r²SCAN gives SrHBr (strontium hydride bromide) in P4/nmm, No. 129 a volume per atom of 21.8 A^3/atom. In experiments on it, the volume is 21.99 Å³/atom (diffraction). PET-MAD-S 1.6 (machine-learned potential) gives neutral V_Ge (next to 4 Ge) in Ge5Si in Cm, No. 8 (30-atom cell, Si-rich) a formation energy E_f of 2.74 eV.